Computed values

According to vdW-DF-cx, A-type yttria has an enthalpy of formation of -3.91 eV/atom. When Y2O3 (Ia-3) is measured, the formation enthalpy is -1905.3 kJ/mol, or -3.9494 eV/atom (298 K).
According to WC, HgPbSe2 (P3m1, #156) has a directionally averaged hole effective mass (harmonic mean) of 0.511 m0.
At the DFT (PBEsol) level, NiSi2 (Fm-3m) (+3.6% uniaxial strain along [001]) shows an average volume per atom of 13.1 Å³/atom. In experiments on unstrained NiSi2 (Fm-3m), the volume is 13.17 Å³/atom (diffraction).
At the revPBE level, Al2BaHfO6 (P4/mmm, #123) shows an enthalpy of formation of -2.59 eV/atom.
At the DFT (PBEsol) level, ClCs2PZr (P-6m2, #187) shows a density of states N(E) averaged over approximately E_F ± 0.2 eV of 1.134 states/eV per atom.
At the DFT (PBE) level, an isolated sheet of GaSb3Se4Te2 (isotropic in-plane strain of +1%) shows a calculated E_g^dir of 0.511 eV.
At the DFT (PBEsol) level, N4Nb2TaZr (R-3m, #166) shows an average volume per atom of 10.8 Å³/atom.
According to DFT (r2SCAN), ordered Sn0.25Ge0.25Si0.5O2 (Imm2, #44) (+1.5% [010] uniaxial strain) has an average volume per atom of 9.4 Å³/atom.
At the optB88-vdW level, MnNi (Amm2) (+3% uniaxial strain along [010]) shows a maximum site-projected spin moment of 2.466 μ_B, an E(ε) − E(0) of 2.730 meV atom⁻¹ and a σ (uniaxial, tension positive) of 1.475 GPa.
At the DFT (PBEsol) level, TiZr2SiO8 (I-4) shows a mass per unit volume of 5.226 g cm⁻³, an average nearest-neighbor distance ⟨d_NN⟩ of 1.819 Å, a cell length a of 4.854 Å, a c of 10.42 Å and a mean distance d_avg of the 4 nearest atoms from the Ti site of 1.845 Å.
At the SevenNet-0 (machine-learned potential) level, AsCuTe2 (R-3m, #166) shows a C44 of 30.83 GPa, a Poisson's ratio (Voigt–Reuss–Hill average) of 0.351, a longitudinal wave velocity of the polycrystalline aggregate of 3.703 km s⁻¹, a shear sound speed (polycrystalline) of 1.776 km s⁻¹ and a Debye temperature from elastic constants of 207.7 K.
At the MACE-MPA-0 (machine-learned potential) level, TaCoAl2 (I-4m2) shows a Hill-averaged shear modulus G_H of 45.93 GPa, a Young's modulus E in the Hill approximation of 126.1 GPa, a C11 of 213.7 GPa, a C12 of 184.6 GPa, a C13 of 135.1 GPa and a C33 of 182.6 GPa.
According to DFT (PBEsol), ordered In0.5Ga0.5Sb (P3m1, #156) (biaxially strained by -2% in the (0001) plane) has a relative change in the (0001) interplanar spacing of 1.036 %.
At the DFT (PBE) level, Al3CoCu2 (Fmm2, #42) (at a pressure of 2.5 GPa) shows a density of states N(E) averaged over approximately E_F ± 0.2 eV of 0.527 states/eV per atom.
According to DFT (PBEsol), BiGaIIn (P6_3mc, #186) (remark: doubtful) has a density of states N(E) averaged over approximately E_F ± 0.2 eV of 0.083 states/eV per atom.
At the DFT (PBEsol) level, GaNbO4 (P-4m2) (remark: without LO-TO splitting) shows a highest Γ-point phonon frequency of 699 cm^-1.
At the DFT (PBE) level, Pt3Cd3Sn2 (Pmm2) shows an average volume per atom of 20.2 Å³/atom.
According to PBE+U, Ba3Cr2O7 (Cmce) has a cell length a of 21.12 Å, a unit-cell parameter b of 5.667 Å and a c of 5.668 Å.
At the PBE+D3(BJ) level, Mo2S8VW (Pmm2, #25) (biaxially strained by -1.5% in the (100) plane) shows a cell length a of 3.164 Å, a unit-cell parameter b of 11.68 Å, a c of 5.380 Å, a mass per unit volume of 5.704 g cm⁻³, an average nearest-neighbor distance ⟨d_NN⟩ of 2.367 Å and a smallest first-neighbour distance of sulfur of 2.341 Å.
At the DFT (PBE) level, ordered Mg0.25Cd0.25Zn0.5O (Cm, #8) shows a directionally averaged hole effective mass (harmonic mean) of 0.540 m0.
At the DFT (PBE) level, AgBi2In (Immm, #71) shows a density of states N(E) averaged over approximately E_F ± 0.2 eV of 0.480 states/eV per atom and a mean magnitude of the group velocity on the Fermi surface of 8.115 10⁵ m/s.
According to DFT (PBEsol), ordered Zr0.4Ti0.6N (R-3m, #166) (biaxially strained by +1.5% in the (0001) plane) has a density of states N(E) averaged over approximately E_F ± 0.2 eV of 0.390 states/eV per atom, an E(ε) − E(0) of 6.497 meV atom⁻¹ and a mean in-plane stress σ_∥ (positive = tensile) of 6.841 GPa.
At the DFT-LDA level, AgCu3Ni2Sn2 (Amm2, #38) ((010) plane strained biaxially by +3%, remaining dimensions unchanged) shows a density of states N(E) averaged over approximately E_F ± 0.2 eV of 0.495 states/eV per atom.
At the hybrid DFT (HSE06) level, MgZnNF (P-6m2) (-3% biaxial strain in the (0001) plane, other dimensions held) shows a calculated electronic band gap of 1.04 eV.
At the DFT (PBEsol) level, CoGeNiSi (Pmc2_1, #26) (-1.5% [100] uniaxial strain) shows an average volume per atom of 12.3 Å³/atom.
According to WC, FeMn (Pm-3m, #221) (-3% [111] uniaxial strain) has a density of states N(E) averaged over approximately E_F ± 0.2 eV of 1.128 states/eV per atom, a mean magnitude of the group velocity on the Fermi surface of 3.049 10⁵ m/s, a spin polarization ratio near the Fermi energy of 56.04 % and a maximum site-projected spin moment of 1.594 μ_B.
According to DFT (r2SCAN), ordered PbZr0.5Ti0.5O3 (Amm2, #38) (remark: doubtful: the result may have an error that comes from the set-up or the analysis) has an electron band mass of 0.54 m0.
According to PET-MAD-S 1.6 (machine-learned potential), Ge2Pd6Si (P-62m, #189) (biaxially strained by +1.2% in the (0001) plane) has an E(ε) − E(0) of 1.097 meV atom⁻¹ and a mean in-plane stress σ_∥ (positive = tensile) of 0.935 GPa.
At the DFT (PBEsol) level, LaZn (Pm-3m, #221) shows a density of states N(E) averaged over approximately E_F ± 0.2 eV of 1.006 states/eV per atom and a mean magnitude of the group velocity on the Fermi surface of 4.287 10⁵ m/s.
According to GW (G0W0 from PBE), ordered Ge0.25Si0.75 (R3m, #160) (biaxially strained by -2% in the (0001) plane) has a calculated E_g^dir of 2.053 eV.
At the MACE-MPA-0 (machine-learned potential) level, CrO2PS2 (Cmmm, #65) (remark: doubtful: it relaxed to a cell whose proportions differ from the given one's by over 8%; without LO-TO splitting) shows a highest Γ-point phonon frequency of 696 cm^-1.
According to DFT-LDA, Al2As5GaSc2 (Imm2, #44) has an electron band mass of 0.87 m0.